At the PBEsol level, ZnSnPb2Te4 (#6) shows a formation energy per atom of -0.21 eV per atom.
At the rev-vdW-DF2 level, PdNbTaSe6 (#8) (on the lattice of TaNbPdS6) shows a density of states within about 0.2 eV of the Fermi energy of 0.211 states/eV per atom.
At the r2SCAN level, Au5Cr (#12) shows a total magnetic moment per atom of 0.00 μB/atom.
In experiments on C22F14 (P21/c), the band gap is 2.5 eV (film, 10 nm). According to r2SCAN-L, C22F14 (#14) (-3% biaxial strain in the (010) plane, other dimensions held) has a calculated lowest direct band-gap energy E_dir of 0.614 eV.
Experimentally, unstrained NiFe (alloy, Fm-3m) has a saturation moment per atom of 1.64 μB (magnetic induction). According to r2SCAN-L, NiFe (#123) (on the lattice of FePt) has a total magnetic moment per atom of 1.78 μB/atom.
According to MACE-MPA-0 (machine-learned potential), ErBaP2O8 (#164) has an elastic tensor component C44 of 25.64 GPa, a Poisson's ratio from the Hill-averaged bulk and shear moduli of 0.334, an isotropic aggregate VP of 4.776 km/s, a transverse acoustic velocity vT in polycrystalline form of 2.384 km/s and a θD from elastic constants of 311.5 K.
As measured, VLuO4 (I41/amd) has a band gap of 3.87 eV (luminescence excitation spectra). According to PBEsol, scheelite-type VLuO4 has a calculated energy gap of 2.49 eV.
According to MACE-MPA-0 (machine-learned potential), Al2GaP3 (#156) (+1.6% uniaxial strain along [0001]) has a strain energy per atom of 2.393 meV per atom and a σ_uniaxial (tensile > 0) of 2.308 GPa.
According to HSE06, Al3In2As3Sb2 (#44) (+1.5% biaxial strain in the (001) plane) has a calculated lowest direct band-gap energy E_dir of 1.025 eV, a strain energy per atom of 3.326 meV per atom and a mean in-plane stress σ∥ (positive = tensile) of 1.321 GPa.
At the r2SCAN+SOC level, Ga2Hf3 (#127) (+3% biaxial strain in the (001) plane) shows a density of states within about 0.2 eV of the Fermi energy of 0.877 states/eV per atom and a mean in-plane stress σ∥ (positive = tensile) of 2.171 GPa.
At the PBEsol level, Ge3Si13 (#160) (on the lattice of Sn3Si13) shows a hole effective mass (harmonic mean over directions) of 0.160 m_0.
At the PBEsol level, Co7Ti (#187) (+0.75% biaxial strain in the (0001) plane) (remark: doubtful) shows a density of states within about 0.2 eV of the Fermi energy of 1.090 states/eV per atom, a spin polarization P close to the Fermi level of -55.66 %, a largest atomic spin magnetic moment of 1.497 μ_B, a strain energy per atom of 1.669 meV per atom and a mean in-plane stress σ∥ (positive = tensile) of 3.248 GPa.